livingstonite (HgSb4S8) by vdW-DF2 → E_f -0.26 eV per atom
Pd(IO3)2 in Pbca, no. 61 by r²SCAN+D3 → mean atomic volume 14.6 Å³/atom [measured: volume = 14.76 Å³/atom (293 K, diffraction)]
Ag2In2GeSe6 in Cc, no. 9, on the r2SCAN+rVV10 structure by G0W0 from PBE → calculated E_g^dir 1.26 eV [measured: optical gap = 1.55 eV (single crystal, 300 K, at fixed absorption level 300 cm-1, optical transmission)]
Mg3Al2Si3O12 in Ia-3d by r2SCAN (remark: the highest polar mode's) → ν_TO(Γ) 979 cm^-1
LaVO4 in P21/c by LAK → mean atomic volume 14.3 Å³/atom [measured: volume = 13.91 Å³/atom (diffraction)]
BaV2O5(SeO3) in Pnma by HSEsol → calculated E_g^dir 3.39 eV [measured: band gap = 2.13 eV (powder, UV-vis diffuse reflectance)]
rocksalt AgBr in Fm-3m, no. 225 by rev-vdW-DF2 → E_f -0.31 eV per atom [measured: formation enthalpy = -100.37 kJ/mol (298 K)]
EuCdGeS4 in Ama2 by r²SCAN+D4 → unit-cell parameter a 10.164 Å, b lattice parameter 10.090 Å, lattice parameter c 6.454 Å